two layers of pseudomorphic Au on Ru(0001) by RPBE (remark: the added element's arrangement is assumed) -> E<sub>vac</sub> − E<sub>F</sub> 5.12 eV
Cu (copper) (space group Fm-3m), (210)-oriented surface, 16.0 Å thick slab, relaxed (1×1) surface, cleaved between atomic layers 0.80 Å apart by r2SCAN -> E<sub>vac</sub> − E<sub>F</sub> 4.27 eV; vs experiment: work function = 4.37 eV ((210) face)
Ir(111) with one in four surface atoms substituted by Pb by r2SCAN+rVV10 (remark: the added element's arrangement is assumed) -> E<sub>vac</sub> − E<sub>F</sub> 4.31 eV
Mo-Al compound Mo<sub>3</sub>Al (space group Pm-3n), (210)-oriented surface, outer planes as cut: Al/Mo/AlMo4/Mo at depths of 0.0/0.6/1.1/1.7 Å by optB88-vdW//rev-vdW-DF2 (remark: not checked against measurements) -> E<sub>vac</sub> − E<sub>F</sub> 4.53 eV
HfSi (space group Pnma), (111) surface, outer planes as cut: Si/Hf/Si/Hf at depths of 0.0/0.7/0.8/1.1 Å, axes: 6.9 × 3.8 × 5.2 Å by r2SCAN+rVV10//rev-vdW-DF2 (remark: not checked against measurements) -> E<sub>vac</sub> − E<sub>F</sub> 4.33 eV
bare C54-TiSi2(001), in the lower form that is left once adsorbed atomic Br is removed by r2SCAN+rVV10 (remark: the clean slab may have lower forms; the thin slab distorts; the surface is metastable, as it has a lower form) -> E<sub>vac</sub> − E<sub>F</sub> 4.21 eV
ZrAl<sub>3</sub> (zirconium trialuminide) (space group I4/mmm), (101)-oriented surface, outer planes as cut: Zr/Al/Al/Al at depths of 0.0/0.5/1.0/1.5 Å, axes: 4.0 × 4.0 × 17.3 Å by r2SCAN+rVV10//rev-vdW-DF2 (remark: not checked against measurements) -> E<sub>vac</sub> − E<sub>F</sub> 3.56 eV; vs experiment: ZrAl3 (phase not stated): work function = 3.31 eV (1400 K, approximate)
WSi<sub>2</sub> (tungsten disilicide), (3 2 -1) face, C11b structure, unreconstructed, vicinal to (110), third lowest-energy edge termination in PBEsol at midway chemical potentials, whose least coordinated atom is W with 5 neighbours, with 1 fewer Si atom per period than the crystal and its terraces would have by r2SCAN+rVV10 on rescaled PBEsol geometries (remark: not checked against measurements) -> E<sub>vac</sub> − E<sub>F</sub> 4.03 eV